Computed values

MnFe₂Pd₄Ni₅ intermetallic (Pmm2, orthorhombic) (+1.2% biaxial strain in the (100) plane) was studied in r2SCAN, where its theoretical band gap equals 0.00 eV.

Within PBEsol, CaMg₅SnGeO₂ (Amm2, orthorhombic) is found to have a theoretical band gap of 0.00 eV.

SrPd2AsGe (I4mm) was studied in r2SCAN, where its theoretical band gap equals 0.00 eV.

Within PBEsol, TaMoSe₃S (P3m1, trigonal) is found to have a theoretical band gap of 0.00 eV.

InB5N3P3 (P3m1) was studied in GFN1-xTB (tight binding), where its theoretical band gap equals 0.00 eV.

Ti₂VSe₃Te₃ (P3m1, trigonal) (on the lattice of Hf2VSe3Te3) was studied in PBE+D3(BJ), where its theoretical band gap equals 0.00 eV.

SnGeO₄ (Pmn2₁, orthorhombic) (-1.6% biaxial strain in the (001) plane) was studied in HSE06@PBE, where its theoretical band gap equals 2.58 eV.

zinc-blende ZnS (F-43m) (+2% biaxial strain in the (111) plane, other dimensions held) was studied in GW (G₀W₀@LDA), where its theoretical band gap equals 2.89 eV. In experiments on unstrained ZnS (zincblende, F-43m), the band gap is 3.54 eV (300 K, direct).

Within GW (G₀W₀@PBEsol), ε-FeSi (+1.6% biaxial strain in the (001) plane, other dimensions held) is found to have a theoretical band gap of 0.22 eV. As measured, unstrained FeSi (cubic, P213) has a band gap of 0.06 eV (single crystal, electrical resistivity).

Al₈Se₇S (Cm, monoclinic) (on the lattice of Ga8Se7S) was studied in PBE+D3(BJ), where its theoretical band gap equals 0.99 eV.

AlBNSb (Cm) (-1.5% uniaxial strain along [010]) was studied in LAK, where its theoretical band gap equals 0.00 eV.

Within GW (G₀W₀@PBE), NaBeSb (sodium beryllium antimonide) (P6₃/mmc, hexagonal) (-2.4% biaxial strain in the (0001) plane, other dimensions held) is found to have a theoretical band gap of 1.29 eV.

Zn₂SSe (P3m1, trigonal) (at 2 GPa) was studied in LDA, where its theoretical band gap equals 1.74 eV.

Within HSE06, ZrSiC2 (P3m1) is found to have a theoretical band gap of 1.32 eV.

In₂GaAsSb₂ (Pmn2₁, orthorhombic) (+1.2% uniaxial strain along [100]) was studied in PBEsol, where its theoretical band gap equals 0.00 eV.

Within r2SCAN, ZrAg₅Sn₂ intermetallic (Pmm2, orthorhombic) (-1% biaxial strain in the (100) plane) is found to have a theoretical band gap of 0.00 eV.